DFT results

When tetragonal O6 Sr2 Ti1 Zr1 in P4mm is calculated with revTPSS, the calculated band gap is 2.1 eV.
We ran PBEsol on CoNi6Cu in P4/mmm (+0.8% uniaxial strain along [001]) and found that its magnetic moment is 0.7 μB/atom.
When hexagonal As1 Lu1 Se2 Te2 in P-6m2 (on the lattice of ScAsSe2Te2) is calculated with PBE+D3(BJ), the mean distance to the nearest neighbour is 2.817 Å and the mean distance from the Lu site to its 6 nearest neighbours is 2.744 Å.
When rhombohedral Al1 Ga2 Sc1 Se6 in R3 is calculated with PBEsol (remark: doubtful), the static dielectric constant is 30.
We ran SevenNet-l3i5 (machine-learned potential) on hexagonal Gd2O3 and found that its formation energy is -3.4 eV/atom. When Gd2O3 (Ia-3) is measured, the formation enthalpy is -1819.6 kJ/mol (298.15 K).
We ran PBEsol on rhombohedral C1 In2 Te1 in R3m (-1% biaxial strain in the (0001) plane) and found that its volume is 24 Å³/atom.
We ran PBE+D3(BJ) on BiNbC2 in P63mc (at 0.5 GPa) and found that its change in volume is -0.988 %.
When rhombohedral In1 Nb1 O3 in R32 is calculated with CHGNet 0.3.0 (machine-learned potential), the volume is 15 Å³/atom.
We ran PBE0@PBE on monoclinic In2 Na2 S3 in C2/m and found that its calculated band gap is 2.8 eV.
When PbZnS2 in Cm (-0.75% biaxial strain in the (010) plane) is calculated with PBEsol, the longest distance from Zn to its first shell of neighbours is 2.267 Å and the strain normal to the (010) plane is 0.282 %.
When Ti3Pd3Ga2B in Amm2 is calculated with PET-OMat-S (machine-learned potential), the bulk modulus is 133 GPa.
We ran LDA (VWN)+SOC on cubic Mg1 Zr3 in Pm-3m (remark: doubtful) and found that its mean Fermi velocity is 2.405 10⁵ m/s.
When β-CsCl (+1% uniaxial strain along [111], other dimensions held) is calculated with PBEsol, the calculated smallest direct gap is 4.896 eV. When unstrained CsCl (Pm-3m) is measured, the band gap is 8.4 eV (approximate, exciton absorption not clearly separated, optical absorption).
When 2H delafossite CuGaO2 (+2% biaxial strain in the (0001) plane) is calculated with PET-OMAD-S+D3(BJ) (machine-learned potential), the energy relative to the unstrained cell is 7.433 meV/atom and the mean in-plane stress, positive in tension is 5.354 GPa.
When a 2D sheet of Ge1 Sb2 Te4 is calculated with HSE06@PBE (remark: doubtful), the electron affinity is 4.5 eV.
When trigonal Ga2 La1 O6 Y1 in P-3m1 is calculated with r²SCAN (remark: doubtful: it includes the strain energy of another functional's geometry), the formation energy is -2.9 eV/atom.
When rhombohedral As3 Lu1 W1 in R-3c (at 2 GPa) is calculated with WC, the calculated band gap is 0.0 eV.
When hexagonal ordered GaSe0.5S0.5 in P-6m2 (-1.2% biaxial strain in the (0001) plane) is calculated with GLLB-SC, the hole mass (harmonic mean over directions) is 0.450 m_e.
We ran PBEsol on tetragonal Ba3 F2 In2 O5 in I4/mmm and found that its calculated smallest direct gap is 2.721 eV.
When monoclinic ordered W0.5Mo0.5N in Cc (-3% biaxial strain in the (001) plane, other dimensions held) is calculated with r²SCAN, the density of states within about 0.4 eV of the Fermi level is 0.349 states/eV per atom and the mean in-plane stress, positive in tension is -25.65 GPa.
When rhombohedral As1 Li2 O6 Ta1 in R3 is calculated with PBEsol, the formation energy is -2.2 eV/atom.
When cubic La2 O6 Ru1 Sb1 in Fm-3m is calculated with SevenNet-0 (machine-learned potential) (remark: without LO-TO splitting), the highest zone-center phonon is 539 cm-1.
We ran PBE on tetragonal C5 Nb2 Zr3 in I4/mmm (at 10 GPa) and found that its volume is 12 Å³/atom.
When orthorhombic ordered Ta0.5Nb0.5C in Pmma (on the lattice of TaNbN2) is calculated with PBEsol, the elastic Debye temperature is 553.1 K.
We ran PET-OMat-S (machine-learned potential) on tetragonal Ge1 La2 Ni1 O6 in P4/mmm and found that its lowest optical phonon at the zone centre (negative if imaginary) is 37.38 cm⁻¹.
When Sc5Ga2N7 in C2/m is calculated with PET-OMAD-S (machine-learned potential), the shear modulus (Hill average) is 130.8 GPa and the Young's modulus (Hill average) is 323.4 GPa.
We ran HSE06@PBE on monoclinic Al2 Ga1 In2 Sb5 in C2 and found that its calculated smallest direct gap is 1.151 eV.
When stannite Cu2CdSnSe4 in I-42m (-2.4% biaxial strain in the (001) plane, other dimensions held) is calculated with HSE06, the calculated band gap is 0.7 eV. In the lab, unstrained Cu2CdSnSe4 (I-42m) shows a band gap of 0.96 eV.
We ran PET-MAD-S 1.6 (machine-learned potential) on trigonal C1 Hf1 N1 Nb1 in P3m1 (remark: without LO-TO splitting) and found that its highest zone-center phonon is 695 cm-1.
We ran PBEsol on orthorhombic ordered Cd0.8Hg0.2Te in Imm2 (+1.5% uniaxial strain along [100]) and found that its energy relative to the unstrained cell is 0.878 meV/atom and its uniaxial stress, positive in tension is 0.590 GPa.
When rock salt PbSe (+3% uniaxial strain along [110]) is calculated with rev-vdW-DF2, the volume is 30 Å³/atom. Experiment gives unstrained PbSe (Fm-3m) a volume of 28.71 Å³/atom (diffraction).
We ran PET-MAD-S 1.6 (machine-learned potential) on Ge3Si3N8 in Pm (+0.75% biaxial strain in the (100) plane) and found that its energy relative to the unstrained cell is 1.561 meV/atom and its mean in-plane stress, positive in tension is 2.949 GPa.